DFT results

Formula & Space group & Case & Functional & Remark & Volume [Å³ per atom] & experimental value \\
\hline
Li2Fe3SbO8 & Cc & - & PBE+U & - & 11 & - \\
ordered WS₁.₅Se₀.₅ & P3m1, No. 156 & under an applied pressure of 4.5 GPa & PET-OMat-S+D3(BJ) (machine-learned potential) & - & 17 & - \\
ordered Ga₀.₅Al₀.₅P & P4̄m2, No. 115 & uniaxial strain ε = -0.75% along [100] & GFN1-xTB (tight binding) & - & 22 & - \\
Pd4SiGe3 & Pm & at 20 GPa & r2SCAN & - & 14 & - \\
Nb₂CN & R3̄m, No. 166 & (101̄0) biaxial strain, ε = -1% & PBEsol & - & 11 & - \\
IrRu & R3̄m, No. 166 & - & PBEsol & - & 14 & - \\
PbSe & Cmcm, No. 63 & under an applied pressure of 2 GPa & GFN1-xTB (tight binding) & doubtful: it relaxed to a cell whose proportions differ from the given one's by over 8% & 25 & PbSe (Fm-3m) at ambient pressure: volume = 28.71 Å³/atom (diffraction) \\
1T-HfSe2 & P-3m1 & +1% biaxial strain in the (0001) plane & PBE+rVV10L & - & 26 & - \\